Computed values

When Pt5Cr (No. 189) is calculated with SevenNet-l3i5 (machine-learned potential) (remark: not the ground state), the mean atomic volume is 15.3 Å3/atom.

We ran PBEsol on Pt3PdTe4 (No. 12) and found that its near-Fermi-level density of states (DOS, window half-width ≈ 0.2 eV) is 0.544 states/eV per atom.

We ran LDA on Cu3AsSeS3 (No. 160) and found that its enthalpy of formation is -0.29 eV per atom.

We ran PBEsol on CuMo4Nb3 (No. 139) (remark: without LO-TO splitting) and found that its highest-frequency Γ mode without LO–TO splitting is 253 cm-1.

We ran PBEsol on Al4AuSi (No. 123) and found that its B0 is 98 GPa.

When CdMgSr4P2As2 (No. 6) is calculated with HSE06, the computed Eg is 1.60 eV.

When HfSrO3 (No. 63) (-2% (001) biaxial strain) is calculated with GLLB-SC, the computed Eg is 6.96 eV. As measured, unstrained HfSrO3 (cubic perovskite, Pm-3m) has a band gap of 6.1 eV.

When SnPb7Te8 (No. 225) is calculated with HSE06, the computed Eg is 0.77 eV.

When SnCdTe2 (P3m1) (-1.5% biaxial strain in the (0001) plane) is calculated with HSE06, the computed smallest direct gap is 0.471 eV.

We ran MACE-MPA-0 (machine-learned potential) on GaBiSO6 (No. 149) and found that its mean atomic volume is 11.5 Å3/atom.

When TiCs2Se3 (No. 63) (-1% (010) biaxial strain) is calculated with HSE06, the mean atomic volume is 35.1 Å3/atom.

When wurtzite AlSb (+0.75% (0001) biaxial strain) is calculated with r2SCAN, the E_strained − E_unstrained is 1.335 meV/atom and the half-trace of the in-plane stress tensor (compression negative) is 0.946 GPa.

When WC-type NbN (P-6m2) is calculated with PBEsol+DMFT, the maximum dynamically screened moment of a d shell in the paramagnetic state is 0.033 μ_B, the instantaneous d-shell moment (maximum over sites) is 1.566 μ_B and the quasiparticle mass renormalisation is 1.071.

We ran optB86b-vdW on CrSe (No. 194) (remark: not the ground state) and found that its near-Fermi-level density of states (DOS, window half-width ≈ 0.2 eV) is 0.722 states/eV per atom, its mean Fermi speed is 3.520 10⁵ m/s, its spin polarisation near the Fermi level is 44.66 % and its maximum atom-resolved spin moment is 3.281 μ_B. Experimentally, it has an ordered moment of 2.9 μB (powder, for Cr, in the basal plane, neutron diffraction).

We ran PBEsol on ScB3N4 (No. 215) (remark: doubtful) and found that its mean coefficient of linear thermal expansion at T = 300 K is 4.322 ppm/°C and its macroscopic Grüneisen parameter at 300 K is 1.207.

We ran LDA on HfSSe (P3m1) (remark: doubtful: the gap is so narrow that the bands may be crossed or inverted) and found that its computed smallest direct gap is 0.790 eV.

When AuNbZr2 (No. 123) is calculated with PET-MAD-S 1.6 (machine-learned potential), the lowest zone-centre optic mode frequency (negative when imaginary) is 97.77 cm-1.

We ran HISS on Rh3PdGa2 (P2/m) and found that its near-Fermi-level density of states (DOS, window half-width ≈ 0.2 eV) is 0.383 states/eV per atom.

We ran r2SCAN on SnIrCa (No. 129) and found that its cell parameter a is 4.424 Å, its unit-cell parameter c is 7.090 Å, its ρ_calc is 8.402 g cm⁻³, its nearest-neighbor distance averaged over all atoms is 2.823 Å, its d_min(Ir–first shell) is 2.686 Å and its longest Ir bond length in the first coordination shell is 2.686 Å.

When NbSiAs (No. 129) (-2% (110) biaxial strain) is calculated with r2SCAN, the room-temperature resistivity is 35.4 μΩ cm. Experimentally, unstrained NbSiAs (P4/nmm) has a resistivity of 410 μΩ cm (300 K).

When Bi2PtSr (No. 65) is calculated with r2SCAN (remark: without LO-TO splitting), the highest-frequency Γ mode without LO–TO splitting is 150 cm-1.

We ran PBEsol on TaTi2MoCo2 (Fmm2) and found that its computed Eg is 0.00 eV.

We ran DD-RSH-CAM on PtSnZrS6 (No. 156) and found that its computed Eg is 1.33 eV.

We ran OFR2 on AlYC (No. 63) and found that its enthalpy of formation is -0.56 eV per atom.